In experiments on ZrS2 (P-3m1), the formation enthalpy is -577.4 kJ/mol (hexagonal, 298 K). According to PET-OMATPES (a learned potential that was trained on r2SCAN), at its own relaxed structure and not DFT's, 1T-ZrS₂ has an E_f of -1.79 eV atom⁻¹.
Experiment gives MnAs (P63/mmc) a formation enthalpy of -59.9 kJ/mol (powder). According to MACE-MPA-0 (a learned potential that was trained on PBE), at its own relaxed structure and not DFT's, alpha-MnAs (space group P6₃/mmc) has an E_f of -0.24 eV atom⁻¹.
At the r2SCAN+rVV10 level, sillenite-type Bi₁₂GeO₂₀ shows an atomisation energy per atom of 4.20 eV atom⁻¹.
At the mTASK level, KY(TeO3)2 (space group Pnma) (on the r2SCAN structure) shows a calculated bandgap of 4.49 eV.
According to MS2, HgCdSBr (space group Cmmm) has an E_f of -0.22 eV atom⁻¹.
Experiment gives K2Ce(PO4)2 (P21/c) a band gap of 2.46 eV (optical absorption). At the CAM-B3LYP level, K₂Ce(PO₄)₂ (space group I4₁/amd) (at the r²SCAN equilibrium geometry) shows a calculated bandgap of 6.31 eV.
According to rVV10, BaV₆O₁₁ (space group P6₃/mmc) has an a-axis length of 5.865 Å and a c-axis lattice parameter of 13.329 Å.
In the lab, Fe4O5 (Cmcm) shows a = 2.896, b = 9.822, c = 12.581 Å (diffraction, on the paper's own axes). According to r2SCAN+U, Fe₄O₅ (space group Cmcm) has an a-axis length of 2.885 Å, a lattice constant b of 9.946 Å and a c-axis lattice parameter of 12.593 Å.